Simulation summary

tetragonal LaC2 (space group I4/mmm, #139) was studied in PET-OMATPES (a learned potential that was trained on r²SCAN), at its own relaxed structure and not DFT's, where its volume equals 17.1 Å³ per atom. When LaC2 (I4/mmm) is measured, the volume is 16.95 Å³/atom (diffraction).